Calculations on lead polonide(1 1 0) in Fm-3m (top layer PbPo, then PbPo, from the bulk band edges) with HSE06 yield an ionization energy of 4.63 eV.
With HSE06, we obtain for the (10-1) surface of (NH4)2PaF7 in P21/c (ending in F over F, from the bulk band edges) an ionization energy of 10.40 eV.
In the lab, CaSnO3 (Pnma) shows an ionisation energy of 8.207 eV (film, 17 nm, in situ UPS). With r2SCAN, we obtain for ilmenite-type calcium stannate(01-12) (top layer O, then O and Ca, from the bulk band edges) an ionization energy of 6.18 eV.
Calculations on beta-lanthanum scandium borate(11-23) (top layer O, then a half-occupied layer of O, La, a half-occupied layer of B, a half-occupied layer of O, a half-occupied layer of O, BO, a half-occupied layer of Sc and O, from the bulk band edges) with HSE06 yield an ionization energy of 7.53 eV.
With HSE06, we obtain for Ca2MnHfO6(1 0 -1) in P21/c (top layer O, then O and O, from the bulk band edges) an ionization energy of 7.20 eV.
With HSE06, we obtain for the (11-1) surface of InPO4·2H2O in P21/c (ending in half a plane of H over H (out of O2H), 2 O (out of O2H), half a plane of H and 3 O, from the bulk band edges) an ionization energy of 8.83 eV.
Calculations on Sr2Cr3O8(0 1 1) in P-1 (top layer O, then O and SrCr, from the bulk band edges) with HSE06 yield an ionization energy of 5.67 eV.
Calculations on bismuth scandate(0 1 0) in C2/m (top layer BiScO3, then BiScO3, from the bulk band edges) with r2SCAN yield an ionization energy of 5.00 eV.